Calculated properties

Task: estimate the HSE03 result for PdHfSi (F-43m, No. 216).
Answer: calculated bandgap energy 0.84 eV

Task: estimate the PET-OMat-S (machine-learned potential) result for GaAl2ScN4 (R-3m, No. 166).
Answer: formation energy per atom -1.08 eV atom⁻¹

Experimentally, ZnS (F-43m) has a volume of 19.78 Å³/atom (diffraction).
Task: estimate the r2SCAN+D3(BJ) result for zinc-blende ZnS (F-43m).
Answer: cell volume per atom 19.2 Å3/atom

Experimentally, BN (phase not stated) has a formation enthalpy of -254 kJ/mol (298 K).
Task: estimate the rVV10 result for boron nitride (Fmm2, No. 42).
Answer: formation energy per atom -1.34 eV atom⁻¹